Relaxed structures from a DFT study of In on Sb's site in Sb2S3 (Pnma)

They can include metastable forms and reference structures, such as a clean host or a free molecule. Learned potentials proposed many of the starting structures, and made any amorphous part.

A periodic cell (InS36Sb23, charge -2), relaxed in r2SCAN+rVV10:
60
Lattice="0 0 -11.2231 0 -11.4668 0 -11.522 0 0" pbc="T T T"
In -0.001 -10.649 -10.989
Sb -9.693 -6.993 -10.629
Sb -1.847 -6.987 -10.612
Sb -5.761 -6.822 -10.357
S -5.784 -1.422 -10.166
S -9.604 -1.413 -10.109
S -1.957 -1.395 -10.11
S -5.767 -9.098 -9.452
S -9.527 -9.112 -9.396
S -1.988 -9.121 -9.414
Sb -7.668 -2.594 -8.922
Sb -3.889 -2.583 -8.944
Sb -0.018 -2.544 -8.92
S -0.003 -6.223 -8.797
S -7.643 -6.129 -8.715
S -3.874 -6.145 -8.714
S -7.663 -0.569 -7.366
S -3.876 -0.571 -7.365
S -0.007 -0.542 -7.359
Sb -11.518 -8.205 -7.271
Sb -7.688 -8.171 -7.273
Sb -3.823 -8.181 -7.258
S -9.593 -3.46 -6.596
S -1.921 -3.461 -6.595
S -5.755 -3.473 -6.518
S -9.619 -7.131 -5.953
S -1.892 -7.128 -5.951
S -5.737 -7.114 -5.88
Sb -9.601 -1.187 -5.627
Sb -5.766 -1.162 -5.609
Sb -1.934 -1.187 -5.628
Sb -11.513 -4.583 -4.831
Sb -7.659 -4.573 -4.844
Sb -3.846 -4.57 -4.849
S -0.026 -10.101 -4.553
S -7.682 -10 -4.639
S -3.887 -10.003 -4.639
S -11.519 -2.294 -3.865
S -7.701 -2.303 -3.839
S -3.819 -2.302 -3.835
Sb -5.785 -8.904 -3.406
Sb -9.628 -9.043 -3.235
Sb -1.935 -9.035 -3.246
S -9.604 -5.199 -3.065
S -5.752 -5.181 -3.072
S -1.893 -5.196 -3.063
S -9.496 -11.054 -1.817
S -2.039 -11.031 -1.816
S -5.766 -10.937 -1.81
Sb -9.587 -3.156 -1.591
Sb -5.744 -3.135 -1.586
Sb -1.893 -3.15 -1.602
S -7.716 -8.031 -1.073
S -3.822 -8.025 -1.061
S -0.002 -8.043 -0.959
S -11.502 -4.226 -0.279
S -7.657 -4.241 -0.317
S -3.82 -4.236 -0.319
Sb -7.698 -10.291 -0.111
Sb -3.829 -10.286 -0.104

A periodic cell (InS36Sb23), relaxed in r2SCAN+rVV10 with forces of up to 0.12 eV/Å left:
60
Lattice="0 0 -11.2231 0 -11.4668 0 -11.522 0 0" pbc="T T T"
Sb -3.781 -10.326 -11.212
Sb -1.866 -6.911 -10.552
Sb -9.589 -6.906 -10.542
Sb -5.732 -6.941 -10.411
S -9.668 -1.418 -10.152
S -5.805 -1.474 -10.141
S -1.958 -1.453 -10.143
S -9.692 -9.236 -9.606
S -1.775 -9.236 -9.61
S -5.743 -9.209 -9.446
Sb -3.873 -2.575 -8.879
Sb -0.036 -2.56 -8.895
Sb -7.74 -2.549 -8.89
S -11.499 -6.268 -8.752
S -7.677 -6.298 -8.702
S -3.795 -6.315 -8.705
S -3.869 -0.555 -7.363
S -7.72 -0.541 -7.361
S -0.031 -0.545 -7.353
Sb -11.489 -8.262 -7.191
Sb -7.656 -8.302 -7.175
Sb -3.799 -8.314 -7.166
S -9.622 -3.461 -6.578
S -5.788 -3.454 -6.609
S -1.938 -3.465 -6.587
S -9.569 -7.183 -5.908
S -5.719 -7.24 -5.922
S -1.88 -7.187 -5.908
Sb -9.644 -1.187 -5.609
Sb -5.8 -1.196 -5.613
Sb -1.959 -1.193 -5.615
Sb -7.697 -4.564 -4.835
Sb -3.848 -4.566 -4.826
Sb -0.009 -4.564 -4.823
S -7.689 -10.066 -4.536
S -3.816 -10.08 -4.524
S -11.52 -10.042 -4.546
S -3.873 -2.298 -3.857
S -7.696 -2.301 -3.848
S -0.022 -2.298 -3.843
Sb -1.912 -8.958 -3.273
Sb -9.599 -8.948 -3.279
Sb -5.757 -8.995 -3.246
S -9.6 -5.191 -3.083
S -5.769 -5.232 -3.082
S -1.942 -5.188 -3.081
S -9.645 -10.959 -1.702
S -5.739 -11.005 -1.746
S -1.826 -10.966 -1.677
Sb -9.591 -3.17 -1.559
Sb -5.764 -3.22 -1.559
Sb -1.935 -3.169 -1.543
S -11.493 -7.706 -1.168
S -7.653 -8.067 -1.009
S -3.829 -8.067 -1.001
S -7.686 -4.306 -0.294
S -3.831 -4.315 -0.291
S -11.519 -4.241 -0.28
In -11.485 -9.981 -0.173
Sb -7.683 -10.327 -0.003

A periodic cell (InS36Sb23, charge -1, atomic moments summing to 0.6 μB), relaxed in r2SCAN+rVV10:
60
Lattice="0 0 -11.2231 0 -11.4668 0 -11.522 0 0" pbc="T T T"
In -11.518 -10.369 -11.17
Sb -9.666 -6.953 -10.582
Sb -1.865 -6.949 -10.571
Sb -5.759 -6.861 -10.382
S -9.65 -1.381 -10.151
S -5.787 -1.438 -10.156
S -1.932 -1.394 -10.148
S -9.598 -9.164 -9.474
S -1.914 -9.165 -9.483
S -5.765 -9.146 -9.461
Sb -7.707 -2.54 -8.914
Sb -3.859 -2.544 -8.91
Sb -0.019 -2.522 -8.924
S 0 -6.237 -8.77
S -7.664 -6.192 -8.716
S -3.851 -6.215 -8.709
S -7.69 -0.534 -7.372
S -3.854 -0.536 -7.371
S -0.009 -0.526 -7.362
Sb -11.51 -8.23 -7.241
Sb -7.679 -8.212 -7.232
Sb -3.825 -8.235 -7.214
S -9.598 -3.447 -6.593
S -5.763 -3.441 -6.594
S -1.921 -3.446 -6.597
S -9.604 -7.156 -5.936
S -5.739 -7.183 -5.891
S -1.895 -7.161 -5.937
Sb -9.612 -1.17 -5.618
Sb -5.769 -1.163 -5.619
Sb -1.924 -1.171 -5.618
Sb -11.512 -4.577 -4.852
Sb -7.67 -4.572 -4.854
Sb -3.836 -4.572 -4.856
S -0.021 -10.081 -4.554
S -7.691 -10.038 -4.586
S -3.863 -10.042 -4.584
S -7.687 -2.301 -3.86
S -3.84 -2.301 -3.861
S -0.002 -2.298 -3.871
Sb -9.621 -9.014 -3.255
Sb -1.929 -9.005 -3.262
Sb -5.777 -8.949 -3.336
S -9.594 -5.199 -3.09
S -5.755 -5.198 -3.088
S -1.913 -5.197 -3.091
S -9.576 -11.02 -1.766
S -5.763 -10.958 -1.775
S -1.952 -11.005 -1.764
Sb -9.589 -3.167 -1.595
Sb -5.747 -3.169 -1.585
Sb -1.907 -3.169 -1.593
S -7.703 -8.045 -1.042
S -3.826 -8.04 -1.033
S -11.519 -7.949 -1.029
S -7.668 -4.252 -0.313
S -3.819 -4.258 -0.313
S -11.504 -4.242 -0.297
Sb -7.705 -10.302 -0.049
Sb -3.821 -10.3 -0.049

A periodic cell (InS36Sb23, charge -2), relaxed in r2SCAN+rVV10:
60
Lattice="0 0 -11.2231 0 -11.4668 0 -11.522 0 0" pbc="T T T"
Sb -5.758 -6.943 -10.505
Sb -9.667 -6.866 -10.41
Sb -1.856 -6.856 -10.429
S -9.63 -1.445 -10.172
S -1.944 -1.448 -10.158
S -5.784 -1.442 -10.15
S -1.954 -9.177 -9.567
S -9.584 -9.184 -9.546
S -5.767 -9.179 -9.516
Sb -7.696 -2.558 -8.911
Sb -3.873 -2.566 -8.901
Sb -0.021 -2.585 -8.929
S -0.012 -6.187 -8.791
S -7.701 -6.235 -8.722
S -3.826 -6.232 -8.741
S -0.006 -0.572 -7.39
S -7.709 -0.544 -7.387
S -3.839 -0.547 -7.383
In -0.003 -8.57 -7.137
Sb -7.69 -8.194 -7.077
Sb -3.798 -8.185 -7.082
S -5.764 -3.444 -6.66
S -9.604 -3.47 -6.605
S -1.914 -3.465 -6.606
S -5.743 -7.122 -5.901
S -9.409 -7.088 -5.761
S -2.097 -7.052 -5.765
Sb -9.598 -1.182 -5.643
Sb -5.767 -1.216 -5.612
Sb -1.945 -1.179 -5.634
Sb -11.513 -4.569 -4.868
Sb -7.708 -4.623 -4.861
Sb -3.792 -4.629 -4.876
S -7.719 -10.057 -4.58
S -3.832 -10.06 -4.59
S -0.016 -10.095 -4.488
S -7.665 -2.294 -3.878
S -3.857 -2.288 -3.892
S -0.005 -2.3 -3.884
Sb -9.603 -8.912 -3.344
Sb -1.944 -8.925 -3.342
Sb -5.773 -8.997 -3.219
S -9.589 -5.16 -3.095
S -5.75 -5.241 -3.086
S -1.921 -5.158 -3.096
S -5.763 -11.023 -1.796
S -9.604 -10.945 -1.78
S -1.94 -10.947 -1.777
Sb -5.746 -3.194 -1.635
Sb -9.562 -3.105 -1.604
Sb -1.922 -3.112 -1.601
S -7.645 -8.055 -1.095
S -3.898 -8.054 -1.086
S -0.004 -8 -1.035
S -11.5 -4.218 -0.382
S -7.671 -4.255 -0.335
S -3.813 -4.255 -0.335
Sb -7.729 -10.275 -0.017
Sb -3.833 -10.275 -0.006
Sb -0.02 -10.261 -0.048

A periodic cell (InS36Sb23), relaxed in r2SCAN+rVV10 with forces of up to 0.12 eV/Å left:
60
Lattice="0 0 -11.2231 0 -11.4668 0 -11.522 0 0" pbc="T T T"
Sb -11.506 -10.264 -11.205
Sb -7.659 -10.294 -11.208
Sb -5.74 -6.924 -10.453
Sb -9.593 -6.851 -10.443
Sb -1.884 -6.847 -10.4
S -5.785 -1.469 -10.186
S -1.955 -1.453 -10.198
S -9.618 -1.444 -10.203
S -5.755 -9.189 -9.471
S -9.704 -9.077 -9.317
S -1.754 -9.065 -9.236
Sb -0.018 -2.541 -8.954
Sb -7.708 -2.565 -8.933
Sb -3.853 -2.57 -8.93
S -11.502 -5.994 -8.801
S -7.664 -6.258 -8.664
S -3.851 -6.252 -8.657
In -0.022 -8.053 -7.396
S -7.699 -0.554 -7.404
S -3.851 -0.555 -7.403
S -0.01 -0.522 -7.406
Sb -7.668 -8.314 -7.192
Sb -3.832 -8.303 -7.163
S -9.61 -3.468 -6.651
S -5.768 -3.476 -6.657
S -1.914 -3.471 -6.654
S -9.607 -7.377 -5.915
S -1.926 -7.32 -5.888
S -5.758 -7.235 -5.848
Sb -9.621 -1.204 -5.665
Sb -5.775 -1.218 -5.656
Sb -1.934 -1.208 -5.67
Sb -11.509 -4.602 -4.886
Sb -7.672 -4.595 -4.908
Sb -3.821 -4.595 -4.901
S -0.013 -10.097 -4.559
S -7.669 -10.119 -4.488
S -3.879 -10.109 -4.501
S -7.683 -2.331 -3.915
S -3.85 -2.327 -3.917
S -0.005 -2.333 -3.905
Sb -9.631 -8.97 -3.328
Sb -1.922 -8.976 -3.318
Sb -5.775 -8.924 -3.321
S -9.594 -5.233 -3.142
S -5.754 -5.23 -3.139
S -1.915 -5.225 -3.14
S -9.611 -10.953 -1.716
S -5.755 -10.963 -1.692
S -1.916 -10.965 -1.72
Sb -9.579 -3.195 -1.641
Sb -5.747 -3.231 -1.604
Sb -1.917 -3.191 -1.633
S -7.69 -8.037 -0.958
S -0.001 -8.003 -0.961
S -3.809 -8.043 -0.935
S -11.507 -4.261 -0.376
S -7.673 -4.321 -0.346
S -3.815 -4.319 -0.34
Sb -3.871 -10.32 -0.02

A periodic cell (InS36Sb23, charge -1, atomic moments summing to 0.6 μB), relaxed in r2SCAN+rVV10:
60
Lattice="0 0 -11.2231 0 -11.4668 0 -11.522 0 0" pbc="T T T"
Sb -5.766 -6.926 -10.5
Sb -9.653 -6.886 -10.414
Sb -1.884 -6.882 -10.425
S -9.624 -1.442 -10.191
S -5.786 -1.443 -10.169
S -1.949 -1.443 -10.184
S -9.63 -9.17 -9.469
S -5.769 -9.192 -9.54
S -1.921 -9.173 -9.483
Sb -7.698 -2.554 -8.923
Sb -3.867 -2.556 -8.92
Sb -0.019 -2.55 -8.94
S -0.018 -6.194 -8.764
S -7.679 -6.254 -8.719
S -3.858 -6.249 -8.729
S -7.702 -0.535 -7.402
S -3.846 -0.537 -7.4
S -0.011 -0.533 -7.406
In 0 -8.298 -7.101
Sb -7.671 -8.233 -7.116
Sb -3.841 -8.229 -7.123
S -9.608 -3.448 -6.617
S -5.767 -3.44 -6.647
S -1.917 -3.446 -6.619
S -5.748 -7.137 -5.893
S -9.468 -7.152 -5.836
S -2.043 -7.133 -5.847
Sb -9.607 -1.163 -5.653
Sb -1.943 -1.161 -5.652
Sb -5.774 -1.187 -5.635
Sb -11.518 -4.557 -4.872
Sb -7.696 -4.588 -4.872
Sb -3.818 -4.589 -4.876
S -7.699 -10.047 -4.568
S -3.857 -10.049 -4.57
S -0.012 -9.998 -4.639
S -7.678 -2.292 -3.894
S -3.854 -2.289 -3.9
S -0.007 -2.292 -3.888
Sb -9.597 -8.924 -3.337
Sb -1.95 -8.932 -3.338
Sb -5.775 -8.967 -3.224
S -9.597 -5.182 -3.112
S -5.755 -5.216 -3.106
S -1.921 -5.184 -3.112
S -5.774 -10.996 -1.767
S -9.63 -10.95 -1.8
S -1.911 -10.949 -1.795
Sb -5.745 -3.192 -1.611
Sb -1.918 -3.151 -1.606
Sb -9.578 -3.149 -1.605
S -7.686 -8.054 -1.064
S -3.861 -8.05 -1.064
S -0.008 -8.007 -1.012
S -11.505 -4.246 -0.363
S -7.666 -4.271 -0.335
S -3.818 -4.274 -0.332
Sb -7.719 -10.291 -0.022
Sb -3.832 -10.285 -0.015
Sb -0.013 -10.272 -0.035

A periodic cell (InS72Sb47, charge -2), relaxed in r2SCAN+rVV10:
120
Lattice="0 11.4668 -11.2231 0 -11.4668 -11.2231 -11.522 0 -11.2231" pbc="T T T"
Sb -9.601 -1.188 -28.103
S -7.688 1.414 -27.03
S -7.686 -2.307 -26.317
Sb -9.605 2.51 -25.767
S -9.607 -5.218 -25.544
S -9.617 6.243 -25.542
S -5.768 0.528 -24.253
S -9.606 0.505 -24.234
Sb -9.605 -3.183 -24.055
Sb -5.77 -3.181 -24.052
S -7.701 3.44 -23.492
S -7.681 -4.273 -22.778
S -7.68 7.188 -22.779
Sb -3.805 1.132 -22.566
Sb -7.665 1.2 -22.485
Sb -9.7 -7 -21.844
Sb -9.584 4.549 -21.727
Sb -5.734 4.592 -21.629
S -5.767 -1.452 -21.404
S -9.604 -1.439 -21.388
S -1.939 -1.438 -21.363
S -9.585 10.028 -21.363
S -9.611 2.292 -20.737
S -5.785 2.311 -20.706
S -9.524 -9.131 -20.619
S -2 2.333 -20.62
Sb -3.868 -2.604 -20.17
Sb -7.687 -2.549 -20.152
Sb -7.654 8.868 -20.16
S -7.704 5.228 -19.952
S -7.607 -6.184 -19.931
S -3.816 -6.24 -19.949
S -3.912 5.278 -19.934
S -3.864 -0.572 -18.615
S -7.676 -0.539 -18.61
S 0 -0.534 -18.619
S -7.661 10.898 -18.616
Sb -7.706 -8.245 -18.543
Sb -3.819 3.223 -18.535
Sb 0.001 3.209 -18.506
Sb -7.682 3.208 -18.383
S -9.6 -3.46 -17.844
S -5.786 -3.47 -17.811
S -1.922 -3.461 -17.849
S -9.601 8.007 -17.85
S -5.742 7.997 -17.812
S -9.602 -7.18 -17.206
S -1.922 4.287 -17.205
S -5.717 -7.168 -17.129
S -1.896 -7.161 -17.144
S -9.626 4.306 -17.145
S -5.806 4.302 -17.129
Sb -9.603 -1.194 -16.855
Sb -5.76 -1.181 -16.864
Sb -1.928 -1.188 -16.882
Sb -5.759 10.283 -16.86
Sb -7.676 -4.577 -16.102
Sb -3.854 -4.585 -16.082
Sb -0.005 -4.577 -16.087
Sb -7.677 6.884 -16.08
Sb -3.852 6.889 -16.106
S -3.867 -10.003 -15.857
S -7.657 1.469 -15.856
S -3.836 1.416 -15.804
S -0.001 1.418 -15.811
S -7.704 -2.322 -15.084
S -3.837 -2.308 -15.097
S 0 -2.305 -15.102
S -3.822 9.146 -15.089
Sb -5.777 -8.915 -14.598
Sb -5.75 2.553 -14.593
Sb -1.917 -9.031 -14.47
Sb -9.609 2.436 -14.467
Sb -1.921 2.51 -14.54
S -5.761 -5.216 -14.325
S -1.918 -5.218 -14.321
S -5.765 6.25 -14.326
S -1.911 6.244 -14.32
S -2.025 -11.046 -13.059
S -9.502 0.42 -13.059
S -5.757 0.529 -13.028
S -1.918 0.503 -13.009
Sb -9.606 -3.187 -12.822
Sb -5.759 -3.182 -12.823
Sb -1.924 -3.184 -12.83
Sb -1.919 8.279 -12.823
S -3.822 -8.05 -12.272
S -7.703 3.418 -12.274
S -3.82 3.441 -12.271
S 0.001 3.428 -12.27
S 0.001 -8.032 -12.167
S -3.843 -4.277 -11.556
S -3.845 7.194 -11.552
S -0.001 -4.252 -11.535
S -0.003 7.192 -11.532
Sb -7.722 1.133 -11.346
Sb -3.858 1.202 -11.261
Sb -0.002 1.175 -11.261
In -0.004 -10.681 -11.002
Sb -1.828 -7 -10.615
Sb -1.935 4.549 -10.507
Sb -5.787 4.598 -10.399
S -5.756 -1.452 -10.182
S -1.92 -1.44 -10.165
S -5.739 2.314 -9.482
S -1.912 2.292 -9.515
Sb -3.838 -2.55 -8.928
Sb 0.001 -2.557 -8.924
Sb 0 8.904 -8.922
S -0.002 -6.253 -8.789
S 0 5.215 -8.748
S -3.847 -0.54 -7.387
S 0.001 -0.543 -7.383
Sb -3.841 3.206 -7.155
Sb 0 3.225 -7.207
S -1.925 -3.46 -6.621
Sb -1.916 -1.194 -5.631
Sb -0.003 -4.597 -4.85
S -0.001 1.371 -4.552
S -0.001 -2.314 -3.882

A periodic cell (InS72Sb47), relaxed in r2SCAN+rVV10 with forces of up to 0.15 eV/Å left:
120
Lattice="0 11.4668 -11.2231 0 -11.4668 -11.2231 -11.522 0 -11.2231" pbc="T T T"
S -11.521 -0.518 -29.826
Sb -11.505 3.222 -29.66
Sb -9.6 -1.167 -28.081
Sb -11.52 -4.556 -27.301
S -11.506 1.447 -27.016
S -7.679 1.442 -27.014
S -11.519 -2.29 -26.314
S -7.667 -2.288 -26.327
Sb -9.59 2.538 -25.741
S -9.586 -5.191 -25.558
S -9.602 6.258 -25.56
S -9.588 0.52 -24.22
S -5.744 0.506 -24.226
Sb -9.583 -3.157 -24.044
Sb -5.75 -3.197 -24.039
S -11.5 -7.684 -23.65
S -7.659 3.437 -23.456
S -11.506 3.444 -23.45
S -7.675 -4.279 -22.774
S -11.517 -4.212 -22.762
S -11.52 7.179 -22.771
S -7.687 7.181 -22.765
In -11.499 -9.972 -22.659
Sb -11.505 1.176 -22.471
Sb -7.648 1.173 -22.472
Sb -3.778 1.158 -22.476
Sb -9.597 -6.872 -21.803
Sb -9.577 4.56 -21.694
Sb -5.712 4.555 -21.684
S -9.586 -1.429 -21.401
S -5.75 -1.445 -21.401
S -1.903 -1.43 -21.402
S -9.621 10.04 -21.404
S -9.699 -9.206 -20.873
S -1.785 2.257 -20.874
S -9.581 2.297 -20.702
S -5.729 2.288 -20.706
Sb -11.516 -2.529 -20.153
Sb -7.672 -2.54 -20.139
Sb -3.825 -2.532 -20.138
Sb -11.52 8.933 -20.133
Sb -7.692 8.942 -20.137
S -11.504 -6.261 -20.011
S -7.69 -6.285 -19.957
S -3.793 5.183 -19.961
S -3.836 -6.257 -19.941
S -11.505 5.219 -19.943
S -7.651 5.212 -19.943
S -11.516 -0.508 -18.62
S -7.677 -0.517 -18.619
S -3.833 -0.516 -18.614
S -7.686 10.959 -18.614
Sb -7.668 -8.275 -18.415
Sb -11.503 3.198 -18.427
Sb -7.657 3.182 -18.445
Sb -3.817 3.193 -18.42
S -9.598 -3.438 -17.853
S -5.758 -3.437 -17.854
S -5.76 8.034 -17.861
S -1.919 -3.439 -17.838
S -9.601 8.031 -17.839
S -9.598 -7.164 -17.168
S -5.765 -7.201 -17.164
S -1.915 -7.184 -17.155
S -9.572 4.283 -17.159
S -5.722 4.265 -17.169
S -1.893 4.303 -17.168
Sb -9.601 -1.172 -16.871
Sb -5.762 -1.173 -16.867
Sb -1.919 -1.17 -16.858
Sb -5.755 10.296 -16.87
Sb -11.52 -4.553 -16.09
Sb -7.68 -4.558 -16.09
Sb -3.837 -4.556 -16.083
Sb -7.684 6.915 -16.089
Sb -3.838 6.913 -16.093
S -3.822 -10.05 -15.771
S -11.506 1.449 -15.791
S -7.665 1.418 -15.779
S -3.812 1.439 -15.796
S -11.519 -2.288 -15.102
S -7.678 -2.292 -15.105
S -3.849 -2.291 -15.101
S -3.838 9.178 -15.109
Sb -5.749 -8.945 -14.515
Sb -1.906 -8.924 -14.53
Sb -9.582 2.542 -14.539
Sb -5.742 2.522 -14.525
Sb -1.903 2.537 -14.523
S -5.764 -5.218 -14.333
S -1.927 -5.19 -14.331
S -5.754 6.251 -14.338
S -1.919 6.259 -14.339
S -1.842 -10.946 -12.951
S -9.639 0.526 -12.957
S -5.746 0.507 -13.008
S -1.903 0.522 -12.998
Sb -9.602 -3.188 -12.811
Sb -5.766 -3.196 -12.814
Sb -1.933 -3.156 -12.818
Sb -1.917 8.277 -12.81
S -3.826 -8.043 -12.259
S -7.659 3.426 -12.259
S -3.83 3.437 -12.231
S -3.839 -4.277 -11.548
S -3.831 7.175 -11.545
Sb -7.698 1.158 -11.259
Sb -3.838 1.172 -11.25
Sb -1.874 -6.876 -10.59
Sb -5.766 4.553 -10.461
Sb -1.907 4.559 -10.471
S -5.767 -1.441 -10.177
S -1.925 -1.429 -10.176
S -5.759 2.285 -9.485
S -1.91 2.296 -9.481
Sb -3.842 -2.537 -8.912
S -3.837 -0.512 -7.397
Sb -3.826 3.182 -7.215
S -1.917 -3.434 -6.634
Sb -1.915 -1.17 -5.649

A periodic cell (InS72Sb47, charge -1, atomic moments summing to 0.6 μB), relaxed in r2SCAN+rVV10:
120
Lattice="0 11.4668 -11.2231 0 -11.4668 -11.2231 -11.522 0 -11.2231" pbc="T T T"
Sb -11.519 3.202 -29.698
Sb -9.602 -1.176 -28.08
S -7.693 1.428 -27.02
S -7.676 -2.298 -26.32
Sb -9.604 2.525 -25.752
S -9.599 -5.215 -25.554
S -9.608 6.251 -25.555
S -9.605 0.512 -24.225
S -5.767 0.507 -24.234
Sb -9.596 -3.186 -24.045
Sb -5.761 -3.189 -24.039
S -11.519 -7.959 -23.481
S -7.685 3.436 -23.469
S -7.677 -4.286 -22.776
S -7.692 7.187 -22.771
Sb -3.806 1.14 -22.501
Sb -7.666 1.183 -22.478
In -11.521 -10.37 -22.421
Sb -9.663 -6.961 -21.802
Sb -9.587 4.554 -21.698
Sb -5.735 4.566 -21.662
S -9.597 -1.445 -21.399
S -5.758 -1.45 -21.397
S -1.905 -1.413 -21.392
S -9.62 10.054 -21.392
S -9.608 -9.191 -20.727
S -9.602 2.292 -20.712
S -5.767 2.296 -20.703
S -1.914 2.275 -20.73
Sb -7.678 -2.552 -20.14
Sb -3.835 -2.545 -20.141
Sb -7.687 8.924 -20.139
S -11.521 -6.258 -19.998
S -7.66 -6.234 -19.952
S -3.857 5.229 -19.953
S -3.835 -6.244 -19.94
S -7.684 5.223 -19.941
S -7.68 -0.527 -18.618
S -3.842 -0.526 -18.612
S -0.001 -0.52 -18.6
S -7.683 10.943 -18.612
Sb -7.689 -8.252 -18.474
Sb -3.831 3.213 -18.471
Sb -11.521 3.206 -18.418
Sb -7.681 3.197 -18.415
S -9.602 -3.448 -17.849
S -5.766 -3.446 -17.843
S -1.924 -3.446 -17.838
S -9.603 8.022 -17.838
S -5.76 8.021 -17.845
S -9.609 -7.175 -17.183
S -5.756 -7.186 -17.151
S -5.764 4.281 -17.152
S -1.911 4.291 -17.183
S -1.915 -7.176 -17.149
S -9.607 4.291 -17.149
Sb -9.605 -1.18 -16.867
Sb -5.765 -1.175 -16.864
Sb -1.924 -1.176 -16.858
Sb -5.76 10.292 -16.863
Sb -7.681 -4.571 -16.093
Sb -3.843 -4.567 -16.083
Sb -0.003 -4.569 -16.081
Sb -7.685 6.9 -16.084
Sb -3.844 6.895 -16.094
S -3.857 -10.028 -15.812
S -11.52 1.404 -15.771
S -7.666 1.438 -15.813
S -3.831 1.429 -15.796
S 0 1.434 -15.798
S -7.689 -2.305 -15.103
S -3.848 -2.299 -15.096
S -0.001 -2.3 -15.095
S -3.836 9.163 -15.106
Sb -1.918 -8.99 -14.481
Sb -5.769 -8.944 -14.545
Sb -9.604 2.478 -14.477
Sb -5.758 2.523 -14.545
Sb -1.921 2.525 -14.528
S -5.767 -5.217 -14.33
S -1.927 -5.215 -14.33
S -1.919 6.249 -14.333
S -5.758 6.251 -14.332
S -1.951 -11.003 -12.997
S -9.573 0.459 -13
S -5.758 0.509 -13.009
S -1.918 0.511 -13.002
Sb -9.608 -3.188 -12.82
Sb -5.765 -3.192 -12.814
Sb -1.929 -3.186 -12.821
Sb -1.917 8.277 -12.82
S -3.836 -8.052 -12.25
S -7.684 3.417 -12.251
S -3.835 3.437 -12.247
S 0.001 3.437 -12.239
S -3.846 -4.287 -11.553
S 0 -4.257 -11.543
S -3.834 7.188 -11.547
S -0.001 7.184 -11.543
Sb -7.721 1.143 -11.28
Sb -3.856 1.184 -11.255
Sb -0.001 1.174 -11.254
Sb -1.857 -6.959 -10.575
Sb -1.932 4.554 -10.476
Sb -5.784 4.57 -10.435
S -5.766 -1.449 -10.173
S -1.925 -1.447 -10.175
S -5.757 2.296 -9.482
S -1.919 2.292 -9.489
Sb -3.845 -2.551 -8.914
Sb 0.001 -2.549 -8.926
Sb -0.001 8.939 -8.919
S 0.001 5.212 -8.729
S -3.843 -0.527 -7.394
S 0.001 -0.526 -7.397
Sb -3.839 3.196 -7.191
S -1.922 -3.446 -6.628
Sb -1.917 -1.179 -5.643
Sb -0.002 -4.57 -4.864
S -0.001 -2.299 -3.884

A periodic cell (InS36Sb23), relaxed in HSE06:
60
Lattice="0 0 -11.2231 0 -11.4668 0 -11.522 0 0" pbc="T T T"
Sb -7.686 -10.317 -11.22
Sb -3.785 -10.317 -11.209
Sb -9.592 -6.917 -10.554
Sb -1.862 -6.918 -10.564
Sb -5.726 -6.954 -10.407
S -5.8 -1.479 -10.124
S -1.962 -1.47 -10.125
S -9.653 -1.441 -10.133
S -9.691 -9.218 -9.618
S -1.783 -9.218 -9.624
S -5.744 -9.2 -9.455
Sb -3.879 -2.551 -8.866
Sb -7.728 -2.529 -8.877
Sb -0.035 -2.535 -8.89
S -11.498 -6.294 -8.777
S -7.671 -6.325 -8.723
S -3.801 -6.339 -8.722
S -7.718 -0.56 -7.341
S -3.865 -0.571 -7.342
S -0.028 -0.569 -7.333
Sb -7.65 -8.279 -7.186
Sb -3.807 -8.288 -7.177
Sb -11.488 -8.237 -7.195
S -9.619 -3.448 -6.567
S -5.787 -3.441 -6.595
S -1.938 -3.45 -6.575
S -5.724 -7.254 -5.929
S -9.57 -7.194 -5.925
S -1.885 -7.198 -5.927
Sb -9.643 -1.2 -5.608
Sb -5.799 -1.207 -5.611
Sb -1.958 -1.203 -5.611
Sb -7.699 -4.552 -4.835
Sb -3.843 -4.556 -4.829
Sb -0.009 -4.55 -4.828
S -7.688 -10.061 -4.513
S -3.82 -10.077 -4.504
S -11.52 -10.038 -4.526
S -7.691 -2.313 -3.862
S -3.872 -2.311 -3.871
S -0.019 -2.31 -3.855
Sb -9.599 -8.982 -3.267
Sb -1.918 -8.991 -3.264
Sb -5.757 -9.016 -3.238
S -9.604 -5.176 -3.101
S -5.768 -5.207 -3.103
S -1.939 -5.172 -3.1
S -5.744 -10.981 -1.723
S -1.837 -10.953 -1.659
S -9.644 -10.947 -1.678
Sb -9.591 -3.194 -1.572
Sb -5.761 -3.24 -1.566
Sb -1.933 -3.193 -1.559
S -11.496 -7.677 -1.165
S -7.656 -8.081 -0.994
S -3.826 -8.082 -0.987
S -7.685 -4.292 -0.311
S -3.831 -4.298 -0.306
S -11.52 -4.229 -0.3
In -11.491 -9.952 -0.178
